First-principles data

| crystal | space group | measured | theory | average volume per atom [Å^3/atom] |
|---|---|---|---|---|
| Ge4BiSb3Te10 | Pm, No. 6 | - | PET-OMat-S (machine-learned potential) | 32.8 |
| vanadium tin oxide VSnO4 | Cmmm, No. 65 | - | SevenNet-l3i5 (machine-learned potential) | 11.4 |
| tantalum oxide Ta2O5 | Pmmn, No. 59 | Ta2O5 (Pmmm): volume = 12.73 Å³/atom (diffraction) | GGA-PBE | 14.2 |
| In3P2As | I4/mmm | - | GGA-PBEsol | 21.0 |